Simulation summary

At the PBE+D3(BJ) level, TaSnSe4 in P2/m (on the lattice of TaSnS4) shows a mean distance to the nearest neighbour of 2.582 Å and a mean distance from the Se site to its 3 nearest neighbours of 2.630 Å.

At the rev-vdW-DF2 level, ZrNbCN in P4/mmm shows a density of states within about 0.2 eV of the Fermi level of 0.370 states/eV per atom and a mean Fermi velocity of 7.681 10⁵ m/s.

According to DFT (r2SCAN), HfVN2 in P-3m1 has a net moment of 0.41 μB/atom.

At the revPBE+D3 level, zinc-blende CdS in F-43m (-0.75% uniaxial strain along [111]) shows an energy relative to the unstrained cell of 0.272 meV/atom and a uniaxial stress, positive in tension of -0.475 GPa.

In the lab, InNbO4 (P2/c) shows a = 4.836, b = 5.771, c = 5.144 Å (powder X-ray diffraction, on the paper's own axes). At the DFT-PBEsol level, indium niobate (InNbO4) in P2/c shows a lattice constant a of 4.851 Å, a lattice constant b of 5.797 Å, a lattice constant c of 5.145 Å, a density of 6.238 g/cm³, a mean distance to the nearest neighbour of 1.954 Å and a β of the conventional cell of 91.01 °.

According to rVV10, Sc2InGaSe6 in R3 ((0001) biaxial strain, ε = -1%) (remark: doubtful: the gap is so narrow that the bands may be inverted) has a mean electron mass of 0.45 m_e.

Experimentally, unstrained Ga2PAs (alloy, F-43m) has a band gap of 2.0 eV (300 K). According to DFT (LDA), Ga2PAs in P-4m2 (+2.25% [110]/[001] shear strain) has a calculated band gap of 0.96 eV.

Experiment gives FeSi2 (P4/mmm) a volume of 12.47 Å³/atom (diffraction). According to DFT-PBEsol, iron disilicide (FeSi2) in P4/mmm has a volume of 12.2 Å³/atom.

According to MACE-MPA-0 (machine-learned potential), Mg2SnGeO6 in Cm ((100) biaxial strain, ε = -0.8%) has a volume of 12.1 Å³/atom.

According to DFT (r2SCAN), Cu2FeTiSe4 in I-42m (remark: doubtful) has a lattice constant c of 11.01 Å.

At the DFT (r2SCAN) level, ScGaN2 in P4/mmm (uniaxial [100] strain of -2.4%) shows an energy relative to the unstrained cell of 7.973 meV/atom and a uniaxial stress, positive in tension of -10.10 GPa.

At the DFT-PBE level, MgZnSc4O8 in F-43m shows a mean electron mass of 0.57 m_e.

According to DFT-PBE, CaCdGeP2 in P6_3mc (uniaxial [11-20] strain of -1%) has an energy relative to the unstrained cell of 0.585 meV/atom and a uniaxial stress, positive in tension of -0.784 GPa.

At the revTPSS level, PbPdO2 in Imma shows a density of states within about 0.4 eV of the Fermi level of 0.074 states/eV per atom.

When SrTe (Fm-3m) is measured, the bulk modulus is 40 GPa (powder, high-pressure X-ray diffraction). At the PET-OMat-S (machine-learned potential) level, B1 strontium telluride shows a bulk modulus of 34 GPa.

At the DFT-PBE level, Ti2CoCu in P4/mmm ((100) biaxial strain, ε = +2%) shows a net moment of 0.10 μB/atom.

At the DFT (LDA) level, ZnGeO2 in P4/nmm shows a volume of 12.5 Å³/atom.

At the DFT (LDA) level, PdNiGe in P6_3/mmc shows an energy of formation of -0.22 eV/atom.

According to DFT-PBEsol, cristobalite-type germanium dioxide in P4_12_12 has a mean electron mass of 0.45 m_e.

At the optB86b-vdW level, Sn3SiO8 in Immm (Imm2 atomic arrangement) (remark: doubtful: it includes the strain energy of another functional's geometry) shows an energy relative to the Immm order of -0.026 meV/atom.

As measured, CuO (C2/c) has a volume of 10.13 Å³/atom (diffraction). At the DFT-PBE level, rock-salt cupric oxide shows a volume of 9.6 Å³/atom.

When PbSnF4 (fluorite, Fm-3m) is measured, the band gap is 3.5 eV (quenched to room temperature). At the HSE06@PBE level, alpha-lead tin fluoride in P4/nmm shows a calculated smallest direct gap of 4.255 eV.

In experiments on CoSi2 (Fm-3m) at ambient pressure, the volume is 12.87 Å³/atom (diffraction). According to GFN1-xTB (tight binding), fluorite-type cobalt disilicide in Fm-3m (at p = 12 GPa) has a volume of 12.9 Å³/atom.

According to DFT-PBE, TiCrC2 in R-3m ((0001) biaxial strain, ε = -1.6%) has a density of states within about 0.2 eV of the Fermi level of 0.434 states/eV per atom and a mean Fermi velocity of 3.024 10⁵ m/s.